First-principles data

N1 O2 Sr1 Ta1 (Ima2, No. 46) was studied in r2SCAN meta-GGA, where its theoretical E<sub>g</sub> equals 1.27 eV. As measured, N1 O2 Sr1 Ta1 (perovskite, I4/mcm) has a band gap of 2.2 eV. Hg1 Mg1 N2 Sr1 (I4mm, No. 107) was studied in HSE12s, where its theoretical E<sub>g</sub> equals 0.99 eV. Within LC-ωPBE, In6NP2As3 (P3m1) (+2% biaxial strain in the (0001) plane) is found to have an average volume per atom of 24.5 Å³ per atom. ordered Hg<sub>0.25</sub>Zn<sub>0.75</sub>Se (P-43m, No. 215) (on the lattice of HgZn3S4) was studied in DFT-LDA (remark: doubtful), where its ε<sub>∞</sub> (isotropic average) equals 8.727 and its n<sub>avg</sub> (long-wavelength limit, mean over directions) equals 2.954. Within r2SCAN meta-GGA, S2 Sc3 (R-3m, No. 166) (+2.4% uniaxial strain along [0001]) is found to have a strain averaged over the two transverse directions of -0.667 %. InGaNSb (R3m) was studied in r2SCAN meta-GGA, where its C11 equals 62.28 GPa, its C12 equals 37.09 GPa, its C13 equals 31.44 GPa, its C33 equals 55.75 GPa and its C44 equals -2.24 GPa. Fe3 Hf8 Ni1 (P422, No. 89) was studied in mBEEF, where its average volume per atom equals 17.4 Å³ per atom. yttrium orthovanadate (P4/nbm, No. 125) was studied in DFT (PBEsol), where its bulk modulus equals 152 GPa. Experiment gives YVO4 (I41/amd) a bulk modulus of 130 GPa (powder, high-pressure X-ray diffraction in nitrogen).